Computed values

## Cs2Te5 in C2/m, start: r²SCAN
GW (G0W0@r2SCAN) results
calculated VBM–CBM gap: 1.17 eV

## orthorhombic Zn₂(NH₂)As in Cmcm, orthorhombic
r²SCAN results
magnetic moment: 0.00 μB/atom

## TlCuSe in P4/nmm
GGA-PBE results
calculated VBM–CBM gap: 0.21 eV
experiment: TlCuSe (P4/nmm): band gap 0.56 eV (polycrystal, doped, Arrhenius fit of Hall carrier density)

## hexagonal CeRhIn in P6̄2m, hexagonal
GGA-PBEsol results
enthalpy of formation: -0.66 eV per atom

## trigonal SrMg₂N₂ in P3̄m1, trigonal
r2SCAN with independent particles and HSE06's gap, at 589 nm results
double refraction at 589 nm (if that is longer than the direct-gap wavelength): 0.089
n at 589 nm (for ħω < direct E_g): 2.37

## rhombohedral LuSBr in R3̄m, rhombohedral
r²SCAN results
density: 5.73 g/cm3
cohesive energy E_c: 4.99 eV per atom
experiment: LuSBr (FeOCl type, Pmmn): density 5.67 g/cm³ (X-ray density)

## Li2Hg2Al in R-3m
r²SCAN results
solar-weighted absorptance of a planar surface: 27 %
plasmonic figure of merit −ε′/ε″ at 350 nm: 1.10
reflectance (350 nm): 68 %
light transmittance τ_v of a layer of thickness 10 nm under daylight illumination: 21 %
350 nm reflectivity contrast between light polarizations: 1 points
ω_p,mid/ω_p,max (principal values): 1

## rhombohedral BiInTeSe₂ in R3m, rhombohedral
r²SCAN results
volume per atom: 30.6 Å^3/atom

## hexagonal NaPbF₃ in P6₃, hexagonal
r2SCAN, for one domain at 0 K results
magnitude of the longitudinal piezoelectric coefficient d_33 along c: 19.9 pC/N

## BN in F-43m
r²SCAN results
density: 3.50 g/cm3
energy above the convex hull of competing phases: 59 meV per atom
cohesive energy E_c: 6.81 eV per atom
experiment: density 3.487 g/cm³ (c-BN, 298 K), cohesive energy 309 kcal/mol (cubic, four-coordinate structure)

## orthorhombic MgTi₂CN₂ in Immm, orthorhombic
r²SCAN results
density: 4.45 g/cm3
energy above the convex hull of competing phases: 123 meV per atom
cohesive energy E_c: 5.97 eV per atom
electronic DOS g(E_F): 0.07 per eV per atom

## orthorhombic Hg₂SbF₆ in Cmmm, orthorhombic
r2SCAN+rVV10 results
density: 6.88 g/cm3
cohesive energy E_c: 3.10 eV per atom
electronic DOS g(E_F): 0.048 per eV per atom